Computed values

formula & symmetry & case & method & remark & result & observed \\
\hline
cubic SrGeS$_{3}$ & Pm-3m & - & MACE-MPA-0 (machine-learned potential) & - & volume 22.3 Å³/atom & - \\
InAl5As3P3 & P3m1 & - & PBEsol & - & volume 22.4 Å³/atom & - \\
hexagonal LaNi$_{2}$In & P6$_{3}$/mmc & - & SevenNet-l3i5 (machine-learned potential) & - & volume 20.0 Å³/atom & - \\
Gd2Co2B3C & P1 & at 1.5 GPa & HSE06 & - & theoretical band gap 0.00 eV & - \\
tetragonal MnAg$_{5}$Al & P4/mmm & - & PBEsol+SOC & - & theoretical band gap 0.00 eV & - \\
trigonal Ge$_{3}$S$_{2}$Te$_{4}$ & P3m1 & -0.5% equibiaxial strain in (0001) & HSE06 & - & theoretical band gap 0.00 eV & - \\
trigonal Mn$_{3}$ZnSeTe$_{3}$ & P3m1 & in the Cd$_{3}$ZnSeTe$_{3}$ lattice & PBEsol & - & largest spin moment on one atom 4.385 μB; median energy of the optical transitions 3.860 eV & - \\
trigonal Pb$_{3}$Ag$_{2}$Zn$_{2}$P$_{4}$ & P-3m1 & - & PET-OMat-S (machine-learned potential) & - & energy of formation 0.00 eV/atom & - \\
tetragonal Nb$_{2}$Mo$_{5}$ & I4/mmm & -1.6% uniaxial strain parallel to [110] & PBEsol & - & volume 15.8 Å³/atom & - \\
cubic NaVN$_{2}$ & Fd-3m & - & SG4 & - & shear modulus (Hill average) 17.88 GPa; Young's modulus (Hill average) 50.86 GPa; elastic constant C11 122.0 GPa; elastic constant C12 102.9 GPa; elastic constant C44 27.18 GPa & - \\
tetragonal ordered Ga$_{0.5}$Al$_{0.5}$P$_{0.5}$Sb$_{0.5}$ & P-4m2 & - & PBEsol & - & lowest optical phonon at the zone centre (negative if imaginary) 54.20 cm⁻¹ & - \\
orthorhombic TaW$_{3}$Se$_{8}$ & Pmm2 & +1.6% equibiaxial strain in (010) & rev-vdW-DF2 & - & volume 21.4 Å³/atom & - \\
ZrIrCo4 & F-43m & +1.5% uniaxial strain along [001] & OFR2 & - & net moment 1.03 μB/atom & - \\
HfTi3Sn2 & P-3m1 & P-3m1 order with 43% unlike pairs & r²SCAN & - & energy of formation -0.32 eV/atom & - \\
LaYSbBi & R3m & -2% uniaxial strain along [11-20] & r²SCAN & - & density of states within about 0.2 eV of the Fermi level 0.110 states/eV per atom; energy relative to the unstrained cell 2.986 meV/atom; uniaxial stress, positive in tension -1.421 GPa & - \\
orthorhombic NbCuNi & Pma2 & - & TPSS & doubtful: it includes the strain energy of another functional's geometry & energy of formation -0.04 eV/atom & - \\
NbC & P-6m2 & +0.8% uniaxial strain along [0001] & PBEsol & - & volume 11.4 Å³/atom & unstrained NbC (Fm-3m): volume = 11.16 Å³/atom (diffraction) \\
Li2Ba2PBi & P-6m2 & - & PBEsol & - & bulk modulus 35 GPa & - \\
monoclinic C$_{6}$H$_{8}$N$_{2}$O$_{2}$ & P2$_{1}$/c & at 1.5 GPa & PET-OMat-S+D3(BJ) (machine-learned potential) & - & lowest optical phonon at the zone centre (negative if imaginary) 46.33 cm⁻¹ & - \\
orthorhombic Bi$_{2}$SbS$_{4}$ & Imma & +2% [100] uniaxial strain, lateral dimensions fixed & r²SCAN & - & mean distance to the nearest neighbour 2.807 Å; shortest distance from Bi to its first shell of neighbours 2.787 Å; longest distance from Bi to its first shell of neighbours 2.921 Å & - \\
tetragonal Y$_{4}$InS$_{3}$ & I4/mmm & - & HSE06 & - & theoretical band gap 0.00 eV & - \\
trigonal Sn$_{2}$NiF$_{6}$ & P-3 & ISPIN = 1 & r²SCAN+rVV10 & - & lattice constant a 5.782 Å; lattice constant c 4.307 Å; density 5.461 g/cm³; mean distance to the nearest neighbour 2.070 Å & - \\
monoclinic Fe$_{2}$Pt$_{3}$Pd$_{2}$ & C2/m & in the Fe$_{2}$Pt$_{3}$Ni$_{2}$ lattice & HSE06 & - & net moment 1.20 μB/atom & - \\
rhombohedral Ta$_{7}$Pt$_{6}$ & R-3m & -1% uniaxial strain parallel to [11-20] & PBEsol & - & volume 16.4 Å³/atom & - \\
monoclinic TlSeS & P2$_{1}$/c & - & r²SCAN+D3(BJ) & - & mean electron mass 0.74 m_e & - \\
tetragonal silver gallium sulfide & P-4m2 & - & PBEsol & - & elastic Debye temperature 261.5 K & AgGaS2 (I-42d): Debye temperature = 255 K \\
tetragonal ordered CoNiGe$_{0.5}$Si$_{0.5}$ & P4mm & - & HSE06 & - & density of states within about 0.2 eV of the Fermi level 0.325 states/eV per atom; spin polarisation near the Fermi level 23.65 %; largest spin moment on one atom 1.836 μB & - \\
orthorhombic iridium monoboride & Cmcm & -1.5% equibiaxial strain in (010) & WC & - & theoretical band gap 0.00 eV & - \\
hexagonal LiBaBi & P6$_{3}$/mmc & - & r²SCAN & - & theoretical band gap 1.00 eV & - \\
cubic Pt$_{7}$Al & Fm-3m & - & MACE-MPA-0 (machine-learned potential) & without LO-TO splitting & top optical phonon 199 cm-1 & - \\
orthorhombic CCl$_{2}$F$_{3}$I & Cmce & -2.4% uniaxial strain parallel to [001] & rev-vdW-DF2 & - & hole mass (harmonic mean over directions) 1.454 m_e & - \\
monoclinic Ba$_{2}$InSnP & P2$_{1}$/m & - & MS0 & doubtful: it includes the strain energy of another functional's geometry & energy of formation -0.85 eV/atom & - \\